DFT results

[HSE06 hybrid DFT] La2Mo3O12 (C2/c): computed band gap = 5.10 eV; vs lab value: band gap = 3.6 eV (crystalline La2Mo3O12 with isolated MoO4 tetrahedra, powder, diffuse reflectance)
[r2SCAN meta-GGA] LaCuW2O8 (P-1): net magnetic moment = 0.00 μB/atom
[r2SCAN meta-GGA] SrInReO6 (P-31c): formation energy = -2.11 eV/atom
[r²SCAN+rVV10] RuGa15Bi8P8 (C2): density = 6.41 g/cm³, energy above competing phases = 160 meV/atom, cohesive energy = 3.30 eV/atom, states at Fermi level = 0.17 per eV per atom
[r²SCAN+U] Zn4Fe4Rh3TiO16 (P-1): net magnetic moment = 0.00 μB/atom
[HSE06 hybrid DFT] NaTbZnSe3 (Cmcm) (remark: 4f levels left out): computed least direct gap = 2.93 eV, computed band gap with spin-orbit coupling = 2.76 eV
[r²SCAN with spin-orbit coupling] Aurivillius-phase SrBi2Ta2O9 (Cmc21): share of Rashba's pattern in the conduction edge's spins in r2SCAN = 48 %, share of the conduction edge's spins on one axis in r2SCAN = 100 %, overall share of the conduction edge's spins on one axis in r2SCAN = 100 %, valley splitting of the valence edge in r2SCAN = 0.000 meV
[derived from a search for surface states (r²SCAN)] In2GeS4 (C2/m): share of the crystal's semilocal gap that the face keeps = 100 %
[r2SCAN meta-GGA] Cu2Zn (P-3m1): computed band gap = 0.00 eV
[r2SCAN meta-GGA] TiV2Mo (Immm): density = 6.90 g/cm³, energy above competing phases = 36 meV/atom, cohesive energy = 4.96 eV/atom, states at Fermi level = 1.11 per eV per atom
[r2SCAN meta-GGA] BaRhSn4 (Cmcm), neutral Sn vacancy, Sn-rich: formation energy = 0.55 eV
[r²SCAN+rVV10] CdIn2Se4 (I-42m), (001)-oriented surface (remark: about 0.7 eV more on a face of like energy): semilocal electron affinity = 4.52 eV, semilocal ionisation energy = 5.72 eV
[r2SCAN meta-GGA] Zn3Te2Se (Imm2): shear modulus = 27 GPa, Young's modulus = 69 GPa
[r²SCAN+rVV10] zinc-blende InP: formation energy = -0.35 eV/atom; vs lab value: formation enthalpy = -75 kJ/mol (298 K, thermochemical tables)
[r2SCAN meta-GGA] NbMn3Pd12 (P4/mmm): formation energy = -0.37 eV/atom
[r²SCAN+rVV10] Sc4Te5S (C2/m), (001)-oriented surface: surface energy = 0.44 J/m2